| compound | space group | system | experiment | theory | remark | result |
|---|---|---|---|---|---|---|
| tungstenite (WS₂) | P6₃/mmc | Si(W), substituted fraction x = 1/8 | WS2 (layered van der Waals crystal, P63/mmc): band gap = 1.4 eV (300 K, ionic liquid-gated ambipolar transistor transfer curves) | vdW-DF3-opt1 | - | calculated widest gap near the Fermi level 0.720 eV; calculated gap between filled and empty levels 0.000 eV |
| monoclinic 1T'-WTe₂ | - | two-dimensional crystal, 4-layer | WTe2 (6-layer polytype, Pmn21): band gap = 0.03 eV (film, doped, 2 layers, 10 K, ARPES) | HSE06+D3(BJ) | - | calculated band gap 0.00 eV |
| triclinic K₂MnHgCl₆(110) surface | P-1 | 3.6 Å thin film | - | r2SCAN+rVV10 | not the ground state | largest spin moment on one atom 4.476 μB |
| Sn6GeSi3 | P1 | neutral Si-on-Sn antisite (site 4 of 6), 30-atom cell, from the pure elements | - | LDA | doubtful: it includes the strain energy of another functional's geometry | formation energy 0.12 eV |